Task: estimate the HSE06@PBE result for a free-standing 2D crystal of ordered GaTe$_{0.5}$Se$_{0.25}$S$_{0.25}$ in Cm (3 ML) (remark: doubtful).
Answer: CBM depth below vacuum 4.00 eV

Task: estimate the PBEsol result for the (010) surface plane of SnGeSb$_2$Te$_5$ in Cm (12.2 Å slab).
Answer: CBM depth below vacuum 4.08 eV

Task: estimate the PBE result for the (11$\bar{2}$0) surface plane of PbSiGe$_2$ in P3m1 (8.3 Å slab).
Answer: CBM depth below vacuum 4.39 eV

Q: What does PBE give for Pb substituting for Ti in a sheet of TiCl$_3$ (substitution level 1/8)?
A: The CBM depth below vacuum is 5.32 eV.

Q: What does LDA give for a free-standing 2D crystal of BiInS$_3$ (remark: doubtful)?
A: The CBM depth below vacuum is 4.97 eV.

Q: What does PBEsol give for the (110) surface plane of zinc-blende GaP (15.6 Å slab)?
A: The CBM depth below vacuum is 4.30 eV.
In the lab, it shows an electron affinity of 3.74 eV ((110) face, photoemission ionisation energy less the band gap).

Q: What does PBEsol+D3(BJ) give for the (110) surface plane of zinc-blende AlP (9.7 Å slab)?
A: The CBM depth below vacuum is 5.02 eV.

Q: What does revPBE give for the (110) surface plane of zinc-blende SiC (4.6 Å slab, dangling bonds saturated with H)?
A: The CBM depth below vacuum is 2.37 eV.

Q: What does PBE+D4 give for the (11$\bar{2}$0) surface plane of hexagonal perovskite CsMgCl$_3$ (14.9 Å slab)?
A: The CBM depth below vacuum is 2.08 eV.

Task: estimate the LDA result for a free-standing 2D crystal of ordered In$_{0.5}$Ga$_{0.5}$Se in R3m (2 ML) (remark: doubtful).
Answer: CBM depth below vacuum 5.11 eV

Task: estimate the PBE result for the (11$\bar{2}$0) surface plane of ordered In$_{0.5}$Ga$_{0.5}$As$_{0.5}$Sb$_{0.5}$ in R3m (4.4 Å slab).
Answer: CBM depth below vacuum 3.76 eV

Q: What does PBE give for the (100) surface plane of ordered Hg$_{0.2}$Zn$_{0.8}$Se$_{0.8}$Te$_{0.2}$ in Imm2 (6.3 Å slab)?
A: The CBM depth below vacuum is 4.14 eV.

Q: What does PBEsol give for the (10$\bar{1}$1) surface plane of TiO$_2$ in P3$_2$21 (7.8 Å slab)?
A: The CBM depth below vacuum is 4.46 eV.
In the lab, TiO2 (phase not stated) shows an electron affinity of 4 eV.

Q: What does HSE06 give for the (110) surface plane of zinc-blende HgSe in F$\bar{4}$3m (13.1 Å slab)?
A: The CBM depth below vacuum is 4.82 eV.

Task: estimate the HSE06 result for the (11$\bar{2}$0) surface plane of KO$_3$Br in R3m (15.1 Å slab).
Answer: CBM depth below vacuum 1.72 eV

Task: estimate the r2SCAN result for the (010) surface of Cd3SeTe2 in Imm2 (13.5 Å film).
Answer: CBM depth below vacuum 4.12 eV

Task: estimate the PBE result for the (0001) surface plane of ordered Si$_{0.5}$Sn$_{0.5}$ in P$\bar{6}$m2 (7.0 Å slab, dangling bonds saturated with H).
Answer: CBM depth below vacuum 4.15 eV

Q: What does PBE give for the (010) surface plane of Li$_2$VO$_3$ in Cc (8.5 Å slab)?
A: The CBM depth below vacuum is 4.53 eV.

Task: estimate the PBE result for the (110) surface plane of rock-salt ScN in Fm$\bar{3}$m (9.6 Å slab).
Answer: CBM depth below vacuum 2.92 eV

Task: estimate the r2SCAN result for a (11-20) slab of As1 Br2 Pb2 Rb1 in P-6m2 (film thickness 8.6 Å).
Answer: CBM depth below vacuum 3.17 eV

Q: What does PBEsol give for a free-standing 2D crystal of BiSbSe$_2$Te?
A: The CBM depth below vacuum is 4.77 eV.

Task: estimate the r2SCAN result for a (11$\bar{2}$0)-cut slab of GeTe (ca. 10 Å thick).
Answer: CBM depth below vacuum 4.18 eV

Task: estimate the WC result for the (11$\bar{2}$0) surface plane of Mg$_3$STe$_2$ in P$\bar{3}$m1 (4.0 Å slab).
Answer: CBM depth below vacuum 3.53 eV

Task: estimate the PBEsol result for the (110) surface plane of gamma-CuI (14.7 Å slab).
Answer: CBM depth below vacuum 3.21 eV
Measurements on CuI (F-43m) find an electron affinity of 3 eV.

Task: estimate the PBE result for the (11$\bar{2}$0) surface plane of SbAs in R3m (6.1 Å slab).
Answer: CBM depth below vacuum 4.41 eV

Task: estimate the HSE06@PBE result for the (010) surface plane of ordered In$_{0.8}$Al$_{0.2}$P$_{0.6}$As$_{0.4}$ in Cm (4.2 Å slab).
Answer: CBM depth below vacuum 3.43 eV

Task: estimate the SCAN result for the (010) surface plane of Ga$_3$PAs$_2$ in Imm2 (11.8 Å slab).
Answer: CBM depth below vacuum 4.01 eV

Task: estimate the PBE result for the (11-20) surface of PbSb2O6-type SrSb2O6 in P-31m (5.4 Å film).
Answer: CBM depth below vacuum 4.31 eV

Q: What does HSEsol give for a sheet of 1T-SnSe2 in P-3m1 (4 layers)?
A: The CBM depth below vacuum is 5.25 eV.
Experiment gives SnSe2 (P-3m1) an electron affinity of 5.18 eV (n-type).

Task: estimate the PBE result for the (100) surface plane of ordered Hf$_{0.5}$Zr$_{0.5}$O$_2$ in Pmmn (7.1 Å slab).
Answer: CBM depth below vacuum 2.41 eV

Task: estimate the PW91 result for the (11$\bar{2}$0) surface plane of Al$_2$NP in P3m1 (8.7 Å slab).
Answer: CBM depth below vacuum 3.82 eV

Task: estimate the r2SCAN+rVV10 result for the (10$\bar{1}$0) surface plane of Mg$_4$PBr$_5$ in P$\bar{6}$2m (13.6 Å slab).
Answer: CBM depth below vacuum 2.94 eV